Computed values

α-SnSe by r2SCAN meta-GGA => electronic permittivity by r2SCAN 15.09 [experimental value: electronic permittivity 16 (single crystal, along c, 295 K, far-infrared reflectance)]
cubic lithium beryllium antimonide (LiBeSb) in F-43m by r2SCAN meta-GGA => electronic permittivity by r2SCAN 11.50
trigonal BaGeTeO<sub>6</sub> in P312 by r2SCAN meta-GGA => electronic permittivity by r2SCAN 3.24
chalcopyrite ZnSiP2 in I-42d by r2SCAN meta-GGA => electronic permittivity by r2SCAN 9.49 [experimental value: electronic permittivity 9.26 (in the basal plane, 300 K, infrared reflectivity)]